crystal & space group & case & theory & remark & top optical phonon [cm-1] & measured \\
\hline
trigonal Hg7 Pb1 S1 Se7 & P3m1 & - & PET-MAD-S 1.6+D3(BJ) (machine-learned potential) & without LO-TO splitting & 232 & - \\
wolframite-type ZnMoO₄ & - & [001] axis strained uniaxially by +3% & GGA-PBEsol & without LO-TO splitting & 857 & unstrained ZnMoO4 (P2/c): highest zone-centre phonon = 878 cm⁻¹ (powder, FT-Raman) \\
Pb3Sn3S2Se4 & P-3m1 & +1.5% uniaxial strain along [1-100] & PET-OMAD-S (machine-learned potential) & without LO-TO splitting & 208 & - \\
tetragonal Ag1 Se1 Tl1 & P4/nmm & - & PET-MAD-S 1.6 (machine-learned potential) & without LO-TO splitting & 139 & - \\
tetragonal F5 Fr2 Zn1 & P4/mmm & - & r2SCAN meta-GGA & without LO-TO splitting & 470 & - \\
monoclinic C1 Ga3 Ge1 N3 & Pm & at 1.5 GPa & r2SCAN+D3(BJ)-ATM & without LO-TO splitting & 766 & - \\
monoclinic Ba2 Pb1 Se4 Sr1 & P2/m & ε_biax = +0.75% in the (001) plane & r2SCAN meta-GGA & without LO-TO splitting & 142 & - \\
Ag2ZrP2 & P-3m1 & - & DFT-LDA & without LO-TO splitting & 306 & - \\